Formula & Symmetry & System & measured & Method & Remark & Calculated band gap [eV] \\
\hline
LiNbO3-type lithium tantalate & - & - & band gap = 4.7 eV & DFT (PBEsol) & - & 3.69 \\
CdSb-type zinc monoarsenide (010) & - & 3.7 Å film & bulk ZnAs (Pbca): band gap = 0.9 eV (diffuse reflectance) & HSE06@PBE & - & 1.70 \\
ordered Ba$_{0.5}$Sr$_{0.5}$HfO$_{3}$ & P4/mmm & - & - & DFT (PBE) & - & 3.69 \\
B1 cesium hydride & - & - & band gap = 4.4 eV (at zero pressure) & PW91 & - & 2.29 \\
CrOCl & Pmmn & sheet, 1 layer & bulk CrOCl (Pmmn): band gap = 2.8 eV (bulk) & HSEsol & - & 3.31 \\
wolframite-type MgWO4 & P2/c & (001) surface, 7.4 Å film & bulk MgWO4 (wolframite, P2/c): band gap = 4.06 eV (direct, optical absorption) & HSE06@PBE & - & 4.64 \\
zinc selenide (110) & - & 8.0 Å film & bulk ZnSe (F-43m): band gap = 2.69 eV (bulk, UV-Vis absorption) & PBE+D4 & - & 1.97 \\
AsIn$_{3}$PSb (100) & Imm2 & 6.5 Å film & - & DFT (r2SCAN) & - & 0.43 \\
ordered SnS$_{1.5}$Se$_{0.5}$ & C2/m & nanosheet, 2 layers & - & DFT (r2SCAN) & - & 1.47 \\
tetragonal strontium titanate & - & - & band gap = 3.25 eV (perovskite, single crystal, 8 K, time-gated photoluminescence) & DFT (r2SCAN) & - & 2.31 \\
yttrium nitride (001) & Fm$\bar{3}$m & 14.5 Å film & bulk YN (Fm-3m): band gap = 1.5 eV & DFT-LDA & doubtful: the gap is so narrow that the bands may be crossed or inverted & 0.03 \\
Sc2InGaN4 & P21/m & - & - & DFT (r2SCAN) & - & 1.83 \\
CGe$_{2}$Si$_{2}$Sn (100) & I$\bar{4}$m2 & 7.3 Å film & - & WC & - & 0.00 \\
CuPt-ordered GaAs$_{0.5}$Sb$_{0.5}$ (11$\bar{2}$0) & R3m & 6.4 Å film & bulk GaAs0.5Sb0.5 (alloy, F-43m): band gap = 0.81 eV & DFT-LDA & - & 0.16 \\
C$_{5}$Si$_{3}$ & P$\bar{4}$3m & - & - & PBE0 & - & 3.09 \\
BiSbTe$_{3}$ & P2/m & nanosheet, 2 layers & - & PBE0@PBE & - & 1.18 \\